[PET-OMat-S (machine-learned potential)] hcp Ag (space group P63/mmc), -1.5% biaxial strain in the (0001) plane: average volume per atom = 17.6 A^3/atom [experiment: unstrained Ag (P63/mmc): volume 17.81 Å³/atom (diffraction)]
[PBEsol] InAlP2 (space group P-4m2), +1% uniaxial strain along [001]: static relative permittivity = 12.1
[PBEsol] Fe2PdNiB2 (space group Cm): ΔHf = -0.20 eV atom⁻¹
[LDA (VWN)] TiNb (space group Pmmn): calculated electronic band gap = 0.00 eV
[LDA] Ti3Co3GeSi2 (space group P-62m): ΔHf = -0.81 eV atom⁻¹
[r²SCAN] wurtzite BeS (space group P6_3mc): average volume per atom = 14.5 A^3/atom
[PBE] ordered In0.25Sc0.75N (space group Pmm2), +3% (001) biaxial strain: calculated minimum direct energy gap = 1.305 eV
[HSEsol] α-PbF2 (space group Pnma): calculated electronic band gap = 5.49 eV [experiment: PbF2 (CaF2 type, Fm-3m): band gap 5.0 eV (approximate)]
[PBE] ZrTi2N3 (space group P-3m1), P-3m1 ordering, 17% unlike pairs: electronic density of states near the Fermi level (within about 0.4 eV) = 0.376 states/eV per atom
[rev-vdW-DF2] ordered SnS0.25Se0.25Te0.5 (space group Pm): orientationally averaged effective hole mass (harmonic average) = 0.178 mₑ
[SevenNet-l3i5 (machine-learned potential)] ZrN (space group P6_3/mmc), +1% strain applied along the [0001] axis: average volume per atom = 12.4 A^3/atom [experiment: unstrained ZrN (Fm-3m): volume 11.99 Å³/atom (diffraction)]
[HSE06@PBE] MgPbGe2N4 (space group Cm): calculated minimum direct energy gap = 2.436 eV